Al8Te2Se3S3 (space group P3m1, no. 156)
functional: PET-MAD-S 1.6+D3(BJ) (machine-learned potential)
isotropic shear modulus μ (Hill approximation): 15.71 GPa
modulus of elasticity (Hill average): 40.77 GPa
elastic tensor component C11: 94.91 GPa
elastic tensor component C12: 25.95 GPa
elastic tensor component C13: 11.18 GPa
elastic tensor component C33: 42.89 GPa

HgV2S4 (space group Fd-3m)
functional: GGA-PBEsol
ΔEf: -0.68 eV per atom

AlV2O4 (space group Fd-3m), started as Imma
functional: WC
remark: not the ground state; doubtful: the cell's symmetry or starting geometry may have kept it from a lower structure
maximum local spin moment: 1.716 μB

GeZr2O6 (space group I4/mmm, no. 139)
functional: revPBE
remark: doubtful
density of states within about 0.2 eV of the Fermi energy: 0.014 states/eV per atom

WSn3Se3Te5 (space group P3m1, no. 156)
functional: GGA-PBE
density of states within about 0.4 eV of the Fermi energy: 0.520 states/eV per atom

Na2BiVO6 (space group R3, no. 146)
functional: GGA-PBEsol
effective mass of electrons: 0.86 m₀

Fe3Ag2Co3Ga2 (space group P4mm, no. 99)
functional: MACE-MPA-0 (machine-learned potential)
remark: without LO-TO splitting
highest-frequency Γ mode without LO–TO splitting: 236 1/cm

Pt
functional: GFN1-xTB (tight binding)
V/N: 17.3 Å^3/atom
observed: volume 15.08 Å³/atom (diffraction)